DFT results

NaSeO4 (space group P-1)
functional: DFT-HSE06
density ρ: 3.149 g/cc
mean distance to the closest neighbouring atom: 1.714 Å
unit cell dimension a: 5.111 Å
b-axis length: 5.861 Å
c-axis lattice parameter: 6.271 Å
mean distance between the selenium site and the 3 closest atoms: 1.615 Å

K4Cu2AsSb (space group Amm2), -3% uniaxial strain along [100]
functional: DD-RSH-CAM
theoretical smallest valence-to-conduction band gap at the same k-point: 2.267 eV

NiTiZn5 (space group P4/mmm, No. 123)
functional: DFT (LDA)
average DOS within approximately ±0.2 eV of the Fermi level: 0.479 states/eV per atom

rock salt gallium telluride (space group Fm-3m, No. 225), under an applied pressure of 6 GPa
functional: DFT-HSE06
average DOS within approximately ±0.2 eV of the Fermi level: 0.342 states/eV per atom
average electron speed at the Fermi level: 12.98 10⁵ m/s

CsI6MnSc (space group P312, No. 149)
functional: PBEsol+SOC
net spin moment: 0.56 μ_B/atom

AgAlCo2Cu4 (space group Pmm2, No. 25)
functional: MACE-MPA-0 (machine-learned potential)
cell volume per atom: 12.6 Å³ per atom

AsPd5Sc (space group P4/mmm, No. 123)
functional: SCAN+rVV10
cell volume per atom: 15.7 Å³ per atom

Be3Pb3S2Se4 (space group Cm, No. 8), under uniaxial strain of +1.5% in the [010] direction, other dimensions fixed
functional: GLLB-SC
hole effective mass (harmonic mean over directions): 0.697 m0

RhC6N6H3 (space group P-31m, No. 162), under biaxial strain of +1.2% in the (0001) plane
functional: DFT-r2SCAN
electron effective mass: 2.01 m0

Al2O7Si2 (space group Fd-3m, No. 227)
functional: DFT-r2SCAN
E_f: -2.87 eV/atom
expt.: Al2O7Si2 (phase not stated): formation enthalpy -767.5 kcal/mol (298 K)

hexagonal lithium peroxide (space group P6_3/mmc, No. 194), ε_[1-100] = -0.75%, uniaxial
functional: DFT-HSE06
theoretical smallest valence-to-conduction band gap at the same k-point: 4.614 eV
median of the energy distribution of optical transitions: 12.89 eV
strain-induced change in total energy: 0.262 meV per atom
longitudinal stress in uniaxial tension (+) or compression (−): -1.185 GPa
expt.: unstrained LiO (P63/mmc): optical gap 3.0 eV (powder, 295 K, UV/Vis diffuse reflectance)

C5H4N2Se2 (space group P21/m), at 1.5 GPa
functional: optPBE-vdW
cell volume per atom: 11.5 Å³ per atom